First-principles data

formula & space group & case & functional & volume [Å³ per atom] & experimental value \\
\hline
WV3O8 & Cmmm & -1% biaxial strain in the (001) plane & r2SCAN & 10.2 & - \\
W$_{3}$Mo$_{4}$ & Fmm2 & uniaxial strain ∥ [001]: -1.6% & PBEsol & 15.4 & - \\
Sn$_{3}$Si$_{2}$ & R$\bar{3}$m & +1% equibiaxial strain in (0001) & PBEsol & 28.8 & - \\
TaPt$_{3}$ & Pm$\bar{3}$m & -2% equibiaxial strain in (110) & r2SCAN & 15.6 & unstrained TaPt3 (Pmmn): volume 15.39 Å³/atom (diffraction) \\